MnAs (Pnma): theory against experiment

Volume: calculated: GGA-PBE 14.26 Å³/atom | lab: 16.73 Å³/atom (diffraction)